crystal & space group & case & theory & computed electronic band gap [eV] & observed \\
\hline
CsInCl$_3$ & #87 & on the r2SCAN+rVV10 structure & HISS & 2.8 & optical gap 2.9 eV (charge-ordered distorted double perovskite, 300 K, optical absorbance in diamond anvil cell) \\